Calculated properties

compound; space group; case; measured; method; remark; result
rhombohedral gallium aluminum oxide GaAl3O6; R32, rhombohedral; R32 ordered phase, 38% dissimilar pairs; GaAl3O6 (alloy, R-3c): band gap 7.88 eV (film, XPS energy-loss onset); PBE+D3; -; calculated band gap 4.6 eV
tetragonal scandium cadmium sulfide Sc2CdS4; I-42d, tetragonal; -; Sc2CdS4 (spinel, Fd-3m): optical gap 2.3 eV (optical absorption); PBE; -; calculated band gap 1.3 eV
monoclinic rubidium gallium niobium oxide Rb8GaNbO8; C2/m, monoclinic; -; -; r2SCAN; doubtful: it includes the strain energy of another functional's geometry; E_form -1.6 eV atom⁻¹
GeSb2Te4; -; two-dimensional structure; -; PBE+D2; doubtful; electron affinity (EA) 4.7 eV
orthorhombic Cd4HgSe2Te3; Imm2, orthorhombic; -; -; HSE06+D3(BJ); -; calculated minimum direct energy gap 1.001 eV
CuGaSSe; Cc; at 4 GPa; -; PBEsol; -; volumetric strain -4.458 %
monoclinic Zr3GeO8; Cm, monoclinic; -; -; HSEsol; -; calculated minimum direct energy gap 5.616 eV
rhombohedral Sn2S3O12; R-3, rhombohedral; -; -; rev-vdW-DF2; -; calculated minimum direct energy gap 2.798 eV
β-Bi2Pd; -; uniaxially strained by -1.2% along [110]; unstrained Bi2Pd (I4/mmm): band gap 0 eV (a metal, no gap); PBE+D3(BJ); -; calculated band gap 0.0 eV
rhombohedral nickel bismuth tin oxide NiBi2SnO6; R3, rhombohedral; -; -; SevenNet-0 (machine-learned potential); without LO-TO splitting; maximum zone-center phonon frequency (no LO-TO splitting) 583 1/cm
In2Sn2O7; Fd-3m; at 6 GPa; -; PBE; -; calculated band gap 0.8 eV
trigonal InBSb2; P3m1, trigonal; -; -; PET-OMat-S (machine-learned potential); -; lowest zone-centre optic mode frequency (negative when imaginary) 21.66 1/cm
cotunnite HfO2; -; at 4.5 gigapascals; HfO2 (P21/c) at ambient pressure: volume 11.53 Å³/atom (diffraction); PBEsol; -; mean atomic volume 10 A^3/atom
rhombohedral InBN2; R3m, rhombohedral; -; -; PBEsol; -; "a 3.044 Å; unit-cell parameter c 15.50 Å; density 6.154 g/cm^3; mean nearest-neighbour distance 1.699 Å"
rhombohedral bismuth aluminum gallium oxide Bi2AlGaO6; R3, rhombohedral; -; -; LDA; -; reciprocal of the direction-averaged inverse hole effective mass 1.583 m_0
cubic magnesium zinc scandium oxide MgZnSc4O8; F-43m, cubic; uniaxially strained by +1.2% along [001]; -; GLLB-SC; -; effective mass of electrons 0.57 m_0
WMo3S4Se4; Pm; +2% biaxial strain in the (001) plane, other dimensions held; -; GFN1-xTB (tight binding); doubtful: it relaxed to a cell whose proportions differ from the given one's by over 8%; "reciprocal of the direction-averaged inverse hole effective mass 0.960 m_0; strain energy Es 8.326 meV per atom; average in-plane stress (σxx + σyy)/2 (tensile > 0) 3.434 GPa"
rhombohedral tungsten titanium silicide WTiSi2; R-3m, rhombohedral; -; -; PBEsol; -; "a 3.501 Å; unit-cell parameter c 17.73 Å; density 7.621 g/cm^3; mean nearest-neighbour distance 2.500 Å"
cubic Fe4SbAs; F-43m, cubic; -; -; PBE; -; maximum local spin moment 2.550 μ_B
Ca2NiH4; Cmmm; -; -; r2SCAN; -; E_form -0.5 eV atom⁻¹
SnF2Br2; Cmmm; +2.4% biaxial strain in the (010) plane; -; r²SCAN+D3(BJ); -; mean atomic volume 29 A^3/atom
ZnSiN2; R3m; at 10 GPa; -; PBEsol; -; reciprocal of the direction-averaged inverse hole effective mass 0.636 m_0
tetragonal lanthanum nickel zinc silicide LaNi2ZnSi; I4mm, tetragonal; -; -; PET-OMat-S (machine-learned potential); -; E_form -0.5 eV atom⁻¹
tetragonal zirconium titanium oxide ZrTi3O8; P-4m2, tetragonal; biaxially strained by -3.6% in the (110) plane, cell otherwise fixed; -; GLLB-SC; -; effective mass of electrons 0.82 m_0
MoWS4; P-6m2; -0.5% biaxial strain in the (0001) plane; -; GFN1-xTB (tight binding); doubtful: it relaxed to a cell whose proportions differ from the given one's by over 8%; "strain energy Es 0.584 meV per atom; average in-plane stress (σxx + σyy)/2 (tensile > 0) -1.091 GPa"
ZnGa2; P4/mmm; on the lattice of CuGa2; -; PBE; -; calculated band gap 0.0 eV
Ga2TeSe; -; sheet, +2% uniaxial strain in its plane, at right angles to a shortest lattice vector; -; PBEsol; doubtful; ionization potential (IP) 5.4 eV
15R-ZnS; -; -; -; PET-OMat-S (machine-learned potential); -; E − E(P63mc, form 1) 1.00 meV per atom
cubic LiAgAuSn intermetallic; F-43m, cubic; -; -; PBEsol; -; E_form -0.3 eV atom⁻¹
hexagonal vanadium molybdenum nitride VMo2N3; P-6m2, hexagonal; biaxially strained by +2.4% in the (11-20) plane, cell otherwise fixed; -; PBEsol; -; "mean nearest-neighbour distance 2.144 Å; shortest Mo nearest-neighbour distance 2.177 Å; longest Mo–neighbour distance in the first coordination sphere 2.206 Å"
orthorhombic WMoIr2Co4 intermetallic; Amm2, orthorhombic; -; -; PBEsol; -; magnetization M 0.2 Bohr magnetons per atom
tetragonal HfZrGe2O8; P422, tetragonal; (001)-plane biaxial strain: +1.2%; -; PBEsol; -; "strain energy Es 3.809 meV per atom; average in-plane stress (σxx + σyy)/2 (tensile > 0) 5.237 GPa"